Within MACE-MPA-0 (machine-learned potential), YLuCuO2 (yttrium lutetium copper oxide) (I4mm) is found to have a lowest optical phonon at the zone centre (negative if imaginary) of 24.44 cm⁻¹.

Within PBEsol+DMFT, Rh4Sn7Pb (P-43m) is found to have a largest lasting moment of a d shell in the paramagnet of 0.021 μB, a largest instantaneous moment of a d shell of 1.109 μB and a mass enhancement of the quasiparticles of 1.030.

Within Stillinger-Weber (force field), Cd5STe4 (R3m) (under uniaxial strain of +1.6% in the [1-100] direction) is found to have an energy relative to the unstrained cell of 1.530 meV/atom and a uniaxial stress, positive in tension of 0.979 GPa.

W2AlC (tungsten aluminum carbide) (P6_3/mmc) was studied in PBEsol, where its theoretical band gap equals 0.00 eV.

HfSi2GeO8 (Cmm2) (at 4.5 GPa) was studied in r2SCAN, where its mean electronic relative permittivity equals 3.851 and its long-wavelength refractive index (mean over directions) equals 1.962.

the La-Pd-Al compound LaPd2Al (R-3m) was studied in PBEsol, where its elastic Debye temperature equals 251.0 K.

Cu3NbSe3Te (R3m) was studied in WC, where its hole mass (harmonic mean over directions) equals 0.524 m_e.

LaAlPAs (P-4m2) was studied in PET-OMAD-S (machine-learned potential), where its volume equals 28.1 Å³/atom.

Within HSE06, MgHgO2 (magnesium mercury oxide) (R-3m) (pressurized to 8 GPa) is found to have a volume of 12.5 Å³/atom.

CaMgGe (calcium magnesium germanide) (P6_3/mmc) was studied in LDA, where its density of states within about 0.2 eV of the Fermi level equals 0.153 states/eV per atom.

Within r2SCAN, the Ti-Ir compound Ti4Ir (I4/m) is found to have an energy of formation of -0.48 eV/atom.

LaMo2Ge2C (P4/mmm) was studied in r2SCAN+SOC, where its theoretical band gap equals 0.00 eV.

Ag2PbSnCl6 (silver lead tin chloride) (R3) was studied in LDA (remark: doubtful: it includes the strain energy of another functional's geometry), where its energy of formation equals -0.90 eV/atom.

In the lab, BaS2 (C2/c) shows a volume of 29.04 Å³/atom (diffraction). Within LDA, BaS2 (barium sulfide) (Immm) is found to have a volume of 28.3 Å³/atom.

Within HSE06, TaAg2Ga3 (P4mm) is found to have a volume of 17.3 Å³/atom.

the Ba-Pt-Al compound BaPtAl2 (R-3m) was studied in PBEsol, where its lowest optical phonon at the zone centre (negative if imaginary) equals 66.01 cm⁻¹, its resistivity from phonons at 300 K (in the basal plane) equals 29.50 μΩ cm, its resistivity from phonons at 300 K (along c) equals 147.6 μΩ cm, its electron-phonon coupling constant λ equals 0.842 and its electrons' mean free path at 300 K equals 3.545 nm.